Compound; Symmetry; System; experimental value; Theory; Remark; Result
Si6C; R3m, #160; -; -; PET-OMat-S (machine-learned potential); -; volume 17.4 Å³/atom
rock-salt CdTe; Fm-3m; -4.5% biaxial strain in the (001) plane; unstrained CdTe (F-43m): volume 34.01 Å³/atom (diffraction); rSCAN; -; volume 26.9 Å³/atom
YScIn2N4; Imma, #74; Imma-type order, 62% pairs of dissimilar atoms; -; PBEsol; -; calculated band gap 0.21 eV
L12 MnNi3; -; (111) plane strained biaxially by +1%; -; PET-OMat-S (machine-learned potential); -; "energy relative to the unstrained cell 2.641 meV/atom; mean in-plane stress, positive in tension 3.674 GPa"
ordered Sn0.2Si0.8C; P3m1, #156; -; -; HSE06+D3(BJ); -; calculated band gap 1.39 eV
Ag; -; -; shear modulus 30 GPa (polycrystal, annealed, commercial purity), Young's modulus 82.7 GPa (fcc), C11 124 GPa (single crystal, 300 K), C12 93.67 GPa (300 K, adiabatic); PBE; -; "density of states within about 0.2 eV of the Fermi level 0.262 states/eV per atom; mean Fermi velocity 14.26 10⁵ m/s; shear modulus (Hill average) 28.48 GPa; Young's modulus (Hill average) 77.49 GPa; elastic constant C11 112.6 GPa; elastic constant C12 82.46 GPa"
GeSc2SeTe3; Imm2, #44; -; -; PBE; -; formation energy -0.88 eV/atom
Bi3Sb; Pm; -; -; LDA; -; bulk modulus 41 GPa
cubic perovskite PbZrO3; -; at p = 8 GPa; PbZrO3 (Pbam) at ambient pressure: volume 14.27 Å³/atom (100 K, diffraction); CHGNet 0.3.0 (machine-learned potential); -; volume 14.3 Å³/atom
Sb7As; R3m; -; -; PBE; without LO-TO splitting; highest zone-center phonon 171 cm-1
InPS4; I-4, #82; -; volume 23.87 Å³/atom (diffraction); LDA; -; volume 22.6 Å³/atom
ordered Ta0.2Nb0.8N; C2/m, #12; -; -; BLYP; -; density of states within about 0.2 eV of the Fermi level 0.371 states/eV per atom